half-Heusler ScRhTe, under biaxial strain of +2.25% in the (001) plane by rev-vdW-DF2 => mean atomic volume 21.6 Å³ per atom
MgHgZn2TeSe3 (Cm, monoclinic) by r2SCAN (remark: doubtful) => static dielectric constant 11.4
ZrMo2O8 (Pmn21, orthorhombic) by r2SCAN+D3(BJ)-ATM => mean atomic volume 18.0 Å³ per atom [observed: volume 17.87 Å³/atom (diffraction)]
Ti2W3C2N3 (P-6m2) by MACE-MPA-0 (machine-learned potential) => arithmetic mean of the Voigt and Reuss shear moduli 99.34 GPa, Young's modulus (Voigt–Reuss–Hill average) 269.1 GPa, C11 494.8 GPa, C12 211.5 GPa, C13 186.6 GPa, C33 620.9 GPa
Ag2CdPbS2Se2 (Fmm2) by r2SCAN+SOC => calculated band-gap energy 0.00 eV
Pb3CaTe4 (Cmmm, orthorhombic) by PBEsol (remark: doubtful) => hole effective mass (harmonic mean over directions) 0.116 m0
CuNiGaAl (P4mm, tetragonal), keeping the PdNiGaAl lattice by PBEsol => basal-plane resistivity due to electron-phonon scattering at room temperature 11.37 μΩ-cm, phonon-limited resistivity along the c axis at room temperature 14.17 μΩ-cm, electron-phonon coupling strength λ 0.417, electron MFP at room temperature 9.983 nm
CdZn4Se4Te (R3m, rhombohedral), under 2 GPa by GAM (remark: without LO-TO splitting) => top zone-centre optical mode 218 1/cm